{"compound": "Bi4Sb3Te", "space_group": "R3m, no. 160", "method": "r²SCAN+rVV10", "volume per atom [Å³ per atom]": 32.1}
{"compound": "zirconium selenide (ZrSe3)", "space_group": "P21/m, no. 11", "experiment": "volume 23.74 Å³/atom (diffraction)", "method": "r²SCAN+rVV10", "volume per atom [Å³ per atom]": 24.1}
{"compound": "C2La2N4O", "space_group": "C2/c, no. 15", "experiment": "volume 13.86 Å³/atom (diffraction)", "method": "r²SCAN+rVV10", "volume per atom [Å³ per atom]": 13.7}
{"compound": "neptunium plutonium oxide (NpPu6O12)", "space_group": "R-3, no. 148", "method": "r²SCAN", "volume per atom [Å³ per atom]": 15.2}